γ-Li3PO4, +3% biaxial strain parallel to (010), zero out-of-plane strain by r2SCAN+D3(BJ)-ATM -> calculated lowest direct bandgap 6.389 eV [lab value: unstrained Li3PO4 (γ, Pnma): band gap = 8.0 eV (single crystal)]
Al1 B2 Ga2 N5 in R3m, no. 160, under 6 GPa by r²SCAN -> calculated lowest direct bandgap 3.859 eV
La4Ti3O12 in R-3, +1.6% biaxial strain in the (0001) plane by PBE0 -> calculated lowest direct bandgap 5.116 eV [lab value: La4Ti3O12 (R-3): optical gap = 3.9 eV (at an unstated temperature, from a diffuse-reflectance Tauc plot, on a powder)]
La1 O3 Y1 in P3m1, no. 156 by r²SCAN -> calculated lowest direct bandgap 4.885 eV
Cd4 Se3 Te3 Zn2 in Cm, no. 8 by CAM-B3LYP -> calculated lowest direct bandgap 3.719 eV
Sr2AgZn2Sb3 in P63/mmc, at 0.5 GPa by B3LYP (remark: doubtful) -> calculated lowest direct bandgap 0.217 eV
Bi1 Cu2 La1 O2 S2 in Cmm2, no. 35 by M05 -> calculated lowest direct bandgap 3.119 eV, median of the energy distribution of optical transitions 7.540 eV
ordered OsSbTe0.5S0.5 in P-1, no. 2, under uniaxial strain of -3.6% in the [010] direction by r²SCAN -> calculated lowest direct bandgap 0.954 eV
C6H12N2Te4 in P-1, no. 2 by HSE06+D3 -> calculated lowest direct bandgap 1.607 eV, median of the energy distribution of optical transitions 5.402 eV
Cd6 O8 Ti1 in Fm-3m, no. 225, under 2 GPa by PBEsol -> calculated lowest direct bandgap 0.222 eV
Ag2 Cd1 S1 Se3 Si1 in Cm, no. 8 by WC -> calculated lowest direct bandgap 0.464 eV
Cd2Hg3S4Se in Imm2, on the lattice of Mg2Hg3S4Se by MS-PBEl -> calculated lowest direct bandgap 0.277 eV